Computed values

crystal & symmetry & functional & volume [Å³/atom] & experimental value \\
\hline
Cs8PbMg3(SeO4)8·24H2O & P-1, No. 2 & r2SCAN & 12.7 & - \\
Sc3Al5O12 & Ia-3d, No. 230 & HSE06 & 9.9 & - \\
Zr15O29(TeO3) & P1, No. 1 & r2SCAN & 11.9 & - \\
YMg4Pd & Pmma & r2SCAN & 22.4 & - \\
Ta2V2C3 & R-3m, No. 166 & r2SCAN & 11.1 & - \\
LaNb7O12 & P21/c, No. 14 & r2SCAN & 12.5 & - \\
Fe2CoB2 & P4/mbm, No. 127 & r2SCAN & 8.7 & - \\
CdI2-type SiS2 & - & rev-vdW-DF2 & 18.2 & SiS2 (I-42d): volume = 21.34 Å³/atom (diffraction) \\
Heusler Pd2TiIn & - & r2SCAN & 16.4 & - \\
pabstite (BaSnSi3O9) & - & r2SCAN & 13.9 & volume = 13.77 Å³/atom (diffraction) \\
ordered CaTe0.75S0.25 & P-43m, No. 215 & r2SCAN+rVV10 & 39.9 & - \\
Mg56Si7CN48 & F222 & r2SCAN & 11.2 & - \\
B19 MoIr & Pmma, No. 51 & LDA & 14.3 & volume = 14.64 Å³/atom (diffraction) \\
Bi7Cu16TaO32 & C2, No. 5 & r2SCAN+U & 11.4 & - \\
Sn3Se & Pmm2, No. 25 & r2SCAN+rVV10 & 27.3 & - \\
CaSb10O10S6 & C2/c & HSE06 & 20.8 & volume = 19.86 Å³/atom (diffraction) \\
ZrIrSi & Pnma, No. 62 & r2SCAN & 16.0 & - \\
K2C2O4 & P21/c, No. 14 & r2SCAN+rVV10 & 13.8 & K2C2O4 (Pbam): volume = 14.35 Å³/atom (diffraction) \\
Sr4Zr3TiO12 & P21, No. 4 & HSE06 & 13.3 & - \\
SrPt6B4 & P-3m1, No. 164 & r2SCAN & 15.7 & - \\
Nb2Mn3Ir & P63/mmc & r2SCAN & 14.9 & - \\
ordered Hf0.5Zr0.5 & P-6m2, No. 187 & r2SCAN & 22.5 & - \\
Sb2O2Se & Pnnm, No. 58 & HSE06 & 17.9 & - \\
Sc7NbB16 & P6/mmm, No. 191 & r2SCAN & 9.9 & - \\